Simulation summary

According to PBEsol, the NiIn4(110) surface (space group Ccce) (8.2 Å film) has an E_vac − EF of 4.05 eV.
According to LDA, the PdZnAl4(100) surface (space group I422) (6.2 Å film) (remark: doubtful: it includes the strain energy of another functional's geometry) has a surface formation energy of 1.27 J/m2.
According to HSE06, a free-standing 2D crystal of ordered Mo0.5W0.5S2 (space group C2/m) (2 layers) has a theoretical minimum direct band gap of 2.223 eV. Experiment gives bulk Mo0.5W0.5S2 (alloy, P63/mmc) a smallest direct gap of 1.92 eV (80 K, reflectance).
At the PBEsol level, the NaTl(001) surface (space group Fd-3m) (9.3 Å film) shows a mean nearest-neighbour distance of 3.234 Å, a slab thickness d between the centres of the outermost atoms of 8.107 Å and a shortest nearest-neighbor distance of 3.175 Å.
According to r²SCAN+D3(BJ), ScAlSe3 (space group P3m1) has an atomic volume of 24.4 Å³/atom.
According to PW91, phosphorus at the tellurium position (next to 3 W) in ordered W0.5Mo0.5STe (space group P3m1) (1 in 8) has a theoretical energy of the lowest unoccupied state relative to the highest occupied state of 0.000 eV.
According to PBEsol, Pb2SeTe (space group R-3m) has a heat of formation of -0.45 eV atom⁻¹.
At the PBE level, ordered PbMo0.5W0.5O4 (space group I-4) shows a heat of formation of -1.93 eV atom⁻¹.
At the HSE06 level, a free-standing 2D crystal of CeZrO2S2 (space group R3m) (1 layer) shows a theoretical minimum direct band gap of 2.295 eV.
At the r2SCAN level, the PdNiSi(10-10) surface (space group P-62m) (10.6 Å film) shows an E_vac − EF of 4.74 eV.
According to PBEsol, Hf2SnSiO8 (space group Immm) has a theoretical electronic band gap of 1.92 eV.
According to PBEsol, the (0001) surface of 4H-Ag (space group P63/mmc) (12.1 Å film) has a surface formation energy of 1.15 J/m2. In experiments on Ag (Fm-3m), the mean surface energy is 1.14 J/m² (crystal-vapor).
According to HSE06, BSb (space group F-43m) has a theoretical largest eigenvalue gap in the neighborhood of the Fermi level of 1.242 eV and a theoretical energy of the lowest unoccupied state relative to the highest occupied state of 1.242 eV.
According to PBE, a neutral gallium vacancy (next to 1 Ga and 3 Se) in a sheet of ordered GaSe0.5S0.5 (36-atom cell, from the pure elements) has an E_form of 2.42 eV.
According to PBEsol, the Na3As-type Na3Sb(0001) surface (9.5 Å film) has an ionization energy of 2.86 eV. Measurements on Na3Sb (P63/mmc) find an ionisation energy of 3.1 eV (film, effective photoemission threshold of photocathode).
According to PBE, a (100)-oriented slab of NbSiAs (about 10 Å thick, with Sn for the outermost As) has a DOS near EF (about ±0.2 eV) of 0.502 states/eV per atom.
At the PBEsol level, ordered In0.5GaAl0.5Se3 (space group R3) (remark: doubtful) shows a DOS near EF (about ±0.4 eV) of 0.024 states/eV per atom.
At the PBEsol level, ordered Ta0.5Nb0.5Te2.5Se1.5 (space group P1) shows a mass density of 7.283 g/cm^3, a mean nearest-neighbour distance of 2.739 Å, an a of 6.211 Å, a b lattice parameter of 6.365 Å, a c lattice constant of 6.627 Å and an average distance from Te to its 5 nearest neighbors of 2.992 Å.
At the LDA level, Ge substituting for In in a sheet of BiInS3 (1 in 7) (remark: doubtful) shows an ionization energy of 5.75 eV.
According to HSE06, a free-standing 2D crystal of HfPt3Se4Te4 (space group P3m1) (2 layers) (remark: doubtful) has an electron affinity of 5.33 eV.
At the PBE level, a neutral gallium vacancy (site 2 of 2) in ordered Ga0.5Al0.5N (space group P3m1) (32-atom cell, from the pure elements) (remark: doubtful: it includes the strain energy of another functional's geometry) shows an E_form of 7.01 eV.
According to PBEsol, CuGaSSe (space group P3m1) has an a of 3.867 Å, a c lattice constant of 6.321 Å, a mass density of 4.957 g/cm^3, a mean nearest-neighbour distance of 2.308 Å and a shortest nearest-neighbor distance of 2.263 Å.
At the PBEsol level, hafnium at the tantalum position in TaWN2 (space group Pmm2) (1 in 8) shows an a of 2.861 Å, a b lattice parameter of 2.897 Å, a c lattice constant of 5.009 Å, a mean dopant–neighbour distance over the 6 closest atoms of 2.232 Å and a volume change per atom of 0.468 %.
According to HSE06, ordered LaTa0.5Nb0.5O4 (space group C2) has a theoretical electronic band gap of 5.34 eV.
According to PBE, Li4Cl3Br (space group C2/m) (remark: doubtful) has a hole effective mass (harmonic mean over directions) of 1.043 m0.
According to LDA, a neutral Ga interstitial in GaAl5N6 (space group Cm) (36-atom cell, from the pure elements) (remark: doubtful: it includes the strain energy of another functional's geometry) has an E_form of 8.55 eV.
At the SevenNet-l3i5 (machine-learned potential) level, scacchite (MnCl2) (space group R-3m) (remark: not the ground state; doubtful: it includes the strain energy of another functional's geometry) shows a heat of formation of -1.14 eV atom⁻¹. Experiment gives it a formation enthalpy of -466.9 kJ/mol, or -1.613 eV/atom (298 K).
At the PBEsol level, the neutral oxygen self-interstitial in MoO3 (space group Pnna) (32-atom cell) shows a greatest distance moved by any host atom of 0.658 Å.
According to PBEsol, the ordered Sc0.8Al0.2N(100) surface (space group C2/m) (4.5 Å film) has a mean nearest-neighbour distance of 1.958 Å, a slab thickness d between the centres of the outermost atoms of 2.982 Å and a shortest nearest-neighbor distance of 1.884 Å.
At the PBEsol level, CdZnSSe (space group R3m) shows an a of 4.045 Å and a c lattice constant of 19.86 Å.
According to PBE, Ba2TaSnO6 (space group P4/mmm) has a DOS near EF (about ±0.4 eV) of 0.157 states/eV per atom.
At the PBE+D3 level, the LiCd(10-10) surface (space group R-3m) (6.1 Å film) shows an E_vac − EF of 3.55 eV.